Calculations on ordered PbHf0.5Ti0.5O3 in P4/mmm, No. 123 (under an applied pressure of 15 GPa) with DFT-PBEsol yield a volume change of -6.820 %. With revPBE+D3, we obtain for Si2N2O in Cmc21 (at 20 GPa) a hole effective mass (harmonic mean over directions) of 1.305 mₑ. Calculations on ordered Sn0.125Ge0.875 in P3m1, No. 156 with PET-MAD-S 1.6 (machine-learned potential) yield a modulus of rigidity (Hill average) of 32.87 GPa, a VRH-averaged elastic modulus E of 82.44 GPa, an elastic stiffness coefficient c11 of 100.6 GPa, an elastic stiffness coefficient c12 of 36.93 GPa, an elastic stiffness coefficient c13 of 26.48 GPa and an elastic stiffness coefficient c33 of 122.3 GPa. Calculations on KCNS in Pbcm, No. 57 with PET-OMAD-S (machine-learned potential) yield an atomic volume of 20.5 Å^3/atom. Measurements on KCNS (Pbcm) find a volume of 20.93 Å³/atom (diffraction).